L12 ZrRh3 (space group Pm-3m), +1.2% biaxial strain in the (111) plane; DFT (r2SCAN); volume 15 Å³ per atom; vs measured: unstrained ZrRh3 (Pm-3m): volume 15.06 Å³/atom (diffraction)
In2Hf2O7 (space group C2/m); DFT (r2SCAN); volume 15 Å³ per atom
PtIr (space group I4₁/amd, no. 141); DFT-PBEsol; volume 15 Å³ per atom
LaAg2GaS4 (space group I-4); MS-B86bl; volume 26 Å³ per atom
NiRu₂Y₃ (space group P4/mmm, no. 123), -1% (110) biaxial strain; DFT (LDA); volume 18 Å³ per atom
Ti₃W₂C₅ (space group P6̄m2, no. 187); r²SCAN+rVV10; volume 11 Å³ per atom
Zn4Te3Se (space group Cm); Stillinger-Weber (force field); volume 35 Å³ per atom
RuBaAs (space group P4/nmm, no. 129); DFT (r2SCAN); volume 29 Å³ per atom
Nb₂AlTiO₈ (space group C222, no. 21); vdW-DF2; volume 13 Å³ per atom
NiHfSi₂ (space group Pmn2₁, no. 31); TM; volume 14 Å³ per atom
YSbO₃ (space group R3m, no. 160); SCAN+rVV10; volume 17 Å³ per atom
Sc₃LuC₂Cl₄ (space group Pm, no. 6); r²SCAN+D3(BJ); volume 18 Å³ per atom
Heusler AlRu₂Nb; MS0; volume 14 Å³ per atom; vs measured: volume 14.43 Å³/atom (diffraction)
Ta3AlC2 (space group P63/mmc), at 16 GPa; PET-MAD-S 1.6 (machine-learned potential); volume 12 Å³ per atom; vs measured: Ta3AlC2 (P63/mmc) at ambient pressure: volume 13.18 Å³/atom (293 K, diffraction)
AlCo₃W₂ (space group Cmmm, no. 65); DFT (r2SCAN); volume 12 Å³ per atom
Ir₇Zr (space group Fm3̄m, no. 225); MACE-MPA-0 (machine-learned potential); volume 15 Å³ per atom